Computed values

Within DFT-LDA, alpha-WB (space group I41/amd) (-1% biaxial strain in the (001) plane) is found to have an average volume per atom of 10 A^3/atom. Measurements on unstrained WB (I41/amd) find a volume of 10.27 Å³/atom (diffraction).
Within r²SCAN, Na2TaNbO6 (space group P4/mmm, no. 123) (at 12 GPa) is found to have an enthalpy with the Pmm2 phase taken as zero of 2.14 meV atom⁻¹.
Within HSE, open-framework Si (Si24) (space group Cmcm, no. 63) is found to have a theoretical direct gap E_g,dir of 1.144 eV. Experiment gives it a smallest direct gap of 1.51 eV (single crystal, optical absorption).
cubic perovskite BaZrO3 (with the lattice vectors of PbZrO3) was studied in GW (G0W0@PBE), where its theoretical E_gap equals 4.8 eV. Experiment gives unstrained BaZrO3 (cubic perovskite, Pm-3m) a band gap of 4.76 eV (UV-visible transmittance).
Within GGA-PBEsol, Zr3HfSe8 (space group P-4m2, no. 115) is found to have an enthalpy of formation of -1.1 eV/atom.
TiNb5N6 (space group Cmmm, no. 65) was studied in GGA-PBE, where its mean density of states in a window of roughly ±0.4 eV centred on E_F equals 0.480 states/eV per atom.
Within DFT-LDA, BAs (space group P63mc) (on the lattice of BP) is found to have a B_0 of 271 GPa. Measurements on unstrained BAs (zinc blende, F-43m) find a bulk modulus of 148 GPa.
Within GGA-PBE, In2GaP3 (space group I-4m2, no. 119) is found to have a theoretical direct gap E_g,dir of 0.623 eV.
Within MACE-MPA-0 (machine-learned potential), hexagonal InGaO3 (space group P63/mmc) is found to have an average volume per atom of 12 A^3/atom. Measurements on it find a volume of 11.42 Å³/atom (diffraction).
KBaTi2O6 (space group P4/mmm, no. 123) (ε_biax = +0.8% in the (001) plane) was studied in DFT-LDA, where its average volume per atom equals 12 A^3/atom.
Mg2Zn3O5 (space group I-4m2, no. 119) was studied in MACE-MPA-0+D3(BJ) (machine-learned potential), where its enthalpy of formation equals -2.1 eV/atom.
Within GGA-PBE, MnFeNi6 (space group P4/mmm, no. 123) (ε_[001] = +0.8%, uniaxial) is found to have an average volume per atom of 11 A^3/atom.
Within PET-OMat-S (machine-learned potential), HfAlB4 (space group Pmmm, no. 47) (remark: without LO-TO splitting) is found to have a highest phonon wavenumber at q = 0 (without LO–TO splitting) of 941 cm-1.
marcasite FeS2 ([001] axis strained by +1.6%, remaining dimensions unchanged) was studied in GW (G0W0@PBE), where its theoretical E_gap equals 0.6 eV.
KScHf2O6 (space group Amm2) was studied in GGA-PBEsol (remark: doubtful), where its electron band mass equals 2.01 m0.
Within r²SCAN, Au (space group Fm-3m) (at 6 GPa) is found to have a mean density of states in a window of roughly ±0.2 eV centred on E_F of 0.263 states/eV per atom and an average Fermi velocity of 14.31 10⁵ m/s.
Cd2SeTe (space group P3m1, no. 156) (ε_biax = -3% in the (0001) plane) was studied in GGA-PBE, where its strain perpendicular to the (0001) plane equals 2.359 %.
WC-type MoN (space group P-6m2, no. 187) was studied in PW91, where its mean density of states in a window of roughly ±0.2 eV centred on E_F equals 0.563 states/eV per atom and its average Fermi velocity equals 6.073 10⁵ m/s.
Within r²SCAN, Mn3Ni (space group Pm-3m, no. 221) (remark: doubtful) is found to have a theoretical E_gap of 0.0 eV.
SnPtS4 (space group C2/m) (+1.5% uniaxial strain along [001]) was studied in PBE+D3(BJ), where its direction-averaged hole mass m_h (harmonic mean) equals 0.773 m0, its elastic strain energy equals 1.902 meV atom⁻¹ and its uniaxial stress (tension positive) equals 1.981 GPa.
Within GW (G0W0@PBE), NaNbO3 (space group R3m) is found to have a theoretical direct gap E_g,dir of 4.653 eV. In experiments on NaNbO3 (Pbcm), the smallest direct gap is 4.45 eV (295 K, spectroscopic ellipsometry).
Within GGA-PBEsol, HfGeO4 (space group Pmn21, no. 31) ((001) in-plane biaxial strain of +1.6%, no out-of-plane cell relaxation) is found to have a theoretical direct gap E_g,dir of 3.816 eV.
Within DFT-LDA, GeC (space group R-3m, no. 166) (at 4.5 GPa) is found to have an average volume per atom of 14 A^3/atom.
InGa3Al2N6 (space group Cm) (+2% biaxial strain in the (001) plane) was studied in B3LYP+D3(BJ), where its theoretical direct gap E_g,dir equals 3.203 eV.
Within GGA-PBEsol, CdHg5Te6 (space group P31m, no. 157) is found to have an enthalpy of formation of -0.2 eV/atom.
Within GGA-PBEsol, rock-salt PbSe (space group Fm-3m) is found to have a B_0 of 54 GPa. Experiment gives it a bulk modulus of 54.1 GPa.
Within MACE-MPA-0 (machine-learned potential), AlInGa4As6 (space group Cm, no. 8) (ε_biax = +3.6% in the (001) plane) is found to have a lowest zone-centre optic mode frequency (negative when imaginary) of 55.01 cm-1.
Within DFT-LDA, spinel LiTi2O4 (space group Fd-3m) (+4.5% biaxial strain in the (001) plane) is found to have a theoretical E_gap of 0.0 eV.
Within GGA-PBEsol, GaAl2BN4 (space group P3m1, no. 156) (at 9 GPa) is found to have an a-axis length of 2.973 Å, a lattice constant c of 9.659 Å, a volumetric mass density of 4.280 g/cm³, an avg. NN distance r_NN of 1.751 Å, a shortest center-to-vertex distance in the Ga coordination polyhedron of 1.871 Å and a maximum distance from Ga to its first-shell neighbors of 1.908 Å.
InGa2AlSb4 (space group R3m) was studied in MACE-MPA-0 (machine-learned potential), where its single-crystal elastic constant C44 equals 19.27 GPa, its Poisson's ratio (Voigt–Reuss–Hill average) equals 0.291, its empirical-model Hv equals 3.430 GPa, its isotropic aggregate V_P equals 3.892 km/s, its v_t (polycrystal) equals 2.113 km/s and its Debye temperature from elastic constants equals 222.6 K.
Ta2NbC3 (space group C2/m, no. 12) (ε_[001] = +1.6%, uniaxial) was studied in PET-OMat-S (machine-learned potential), where its elastic strain energy equals 3.578 meV atom⁻¹ and its uniaxial stress (tension positive) equals 6.365 GPa.
α-Zr (space group P63/mmc) was studied in EAM (force field), where its Hill-averaged shear modulus G_H equals 30.83 GPa, its isotropic Young's modulus in the Voigt–Reuss–Hill (VRH) scheme equals 83.64 GPa, its single-crystal elastic constant C11 equals 131.2 GPa, its single-crystal elastic constant C12 equals 83.39 GPa, its single-crystal elastic constant C13 equals 67.00 GPa and its single-crystal elastic constant C33 equals 180.2 GPa. Measurements on it find a shear modulus of 35 GPa (hcp), a Young's modulus of 96 GPa (hcp), a C11 of 143.4 GPa (single crystal, ultrasonic), a C12 of 72.8 GPa (hcp, single crystal, 298 K), a C13 of 65.4 GPa (hexagonal, single crystal, 298 K) and a C33 of 164.8 GPa (hcp, single crystal, 298 K).